Calculated properties

TPSS run on trigonal ReMo in P3m1, no. 156, at 16 GPa finished: density of states within about 0.2 eV of the Fermi level = 1.078 states/eV per atom, mean Fermi velocity = 3.879 10⁵ m/s
DFT (PBEsol) run on tetragonal BaTiO3 in P4mm, +1% uniaxial strain along [001] finished: lattice constant a = 3.959 Å, lattice constant c = 4.111 Å, density = 6.010 g/cm³, mean distance to the nearest neighbour = 2.085 Å, shortest distance from Ba to its first shell of neighbours = 2.790 Å, longest distance from Ba to its first shell of neighbours = 2.918 Å; vs experiment: unstrained BaTiO3 (tetragonal, P4mm): a = 3.98, c = 4.03 Å, density = 6000 kg/m³
AM05 run on Mn3Ge in P63/mmc finished: largest spin moment on one atom = 1.425 μB; vs experiment: ordered moment = 2.5 μB (for Mn, roughly, at 100 K, by neutron diffraction, on a powder)
vdW-DF-C09 run on TlRbH2 in P4/mmm finished: mean electron effective mass = 0.20 m_e
MACE-MPA-0 (machine-learned potential) run on tetragonal Ni3Pt2Fe2 in I4/mmm, no. 139 finished: volume = 13 Å³/atom
RPBE run on Na3PAs2Br2 in Fmm2 finished: calculated band gap = 0.7 eV
PET-OMat-S (machine-learned potential) run on trigonal Sn2CuPt in P-3m1, no. 164 finished: lowest optical phonon at the zone centre (negative if imaginary) = 94.41 cm⁻¹
GLLB-SC run on orthorhombic Ti3HfO8 in Cmmm, no. 65, +1.5% biaxial strain in the (010) plane, other dimensions held finished: calculated smallest direct gap = 4.030 eV
DFT-LDA run on hexagonal HfN in P6_3/mmc, no. 194 (remark: doubtful) finished: mean Fermi velocity = 4.970 10⁵ m/s
SCAN run on orthorhombic SnSi3CGe3 in Amm2, no. 38, -2% uniaxial strain along [010] finished: density of states within about 0.2 eV of the Fermi level = 0.225 states/eV per atom
SevenNet-l3i5+D3(BJ) (machine-learned potential) run on A-La2O3 finished: formation energy = -3.5 eV/atom; vs experiment: formation enthalpy = -447 kcal/mol (298 K)
PBE+D3(BJ) run on hexagonal GaInS2 in P6_3mc, no. 186, +3% biaxial strain in the (0001) plane finished: volume = 25 Å³/atom
DFT (PBEsol) run on rhombohedral SiC3 in R3m, no. 160, -0.75% biaxial strain in the (0001) plane finished: calculated band gap = 1.2 eV
revPBE run on orthorhombic Nb2HfO6 in C222, no. 21 (remark: without LO-TO splitting) finished: highest zone-center phonon frequency = 865 cm-1
DFT-LDA run on cubic WS2 in Pa-3, no. 205 finished: elastic Debye temperature = 356.0 K; vs experiment: WS2 (2M (monoclinic, 1T' layers), C2/m): Debye temperature = 206.7 K (powder, calorimetric, heat capacity)
DFT (PBE) run on tetragonal Al2ScBiO6 in I-42m, no. 121 finished: calculated band gap = 2.5 eV
DFT-LDA run on hexagonal MoWSe4 in P-6m2, no. 187 finished: calculated smallest direct gap = 1.337 eV; vs experiment: MoWSe4 (alloy, P63/mmc): smallest direct gap = 1.6 eV (80 K, reflectance)
MACE-MPA-0 (machine-learned potential) run on cubic Hg3Cu in Pm-3m, no. 221 finished: volume = 21 Å³/atom
PW91 run on cubic IrMgBa2O6 in Fm-3m, no. 225 finished: net magnetic moment = 0.3 μB/atom
rigid-ion Morse (force field) run on cubic GeSnO4 in F-43m, no. 216 finished: volume = 25 Å³/atom
r²SCAN+rVV10 run on rhombohedral AlIn3N2As2 in R3m, no. 160 finished: density of states within about 0.2 eV of the Fermi level = 0.081 states/eV per atom
DFT-LDA run on orthorhombic ZnMgO2 in Pmc2_1, no. 26, +0.8% uniaxial strain along [100] finished: energy relative to the unstrained cell = 0.287 meV/atom, uniaxial stress, positive in tension = 0.987 GPa
PBE+U run on rhombohedral Al2Co3LiO8 in R3m, no. 160 finished: volume = 9 Å³/atom
DFT (PBE) run on monoclinic Al4Ni3Pt in Pm, no. 6 finished: volume = 13 Å³/atom